Compound, Space group, System, Functional, Remark, net magnetic moment μ [Bohr magnetons per atom], measured
tetragonal MnPdCo₂ intermetallic, P4mm, -, PBE, -, 1.7, -
Pb2RuSnO6, C2/m, -, WC, -, 0.2, -
rhombohedral FeCdOS, R3m, -, PBE+U, -, 1.0, -
trigonal LiCdCoF₆ (lithium cadmium cobalt fluoride), P3̄1c, ferromagnetic, LDA+U, -, 0.4, -
monoclinic FeAg₄SbO₆, C2/c, -, r2SCAN, -, 0.0, -
hexagonal LuMn₅ intermetallic, P6/mmm, keeping the LuNi₅ lattice, PBE, doubtful, 0.6, -
Heusler SnCo₂Ti, Fm3̄m, -, PBE, -, 0.5, saturation moment per atom = 0.49 μB
orthorhombic TiTaO₄ (titanium tantalum oxide), Cmmm, -, r2SCAN, -, 0.1, -
rhombohedral MnB₂VO₆, R3̄, -, vdW-DF-C09, -, 0.6, -
cubic AuMn intermetallic, Pm3̄m, -, r2SCAN, -, 0.0, -
tetragonal V₂RuFe intermetallic, P4/mmm, biaxially strained by +1.6% in the (100) plane, PBEsol, -, 0.3, -
monoclinic Co₂Ta₂VO₈ (cobalt tantalum vanadium oxide), C2/c, -, r2SCAN, -, 0.0, -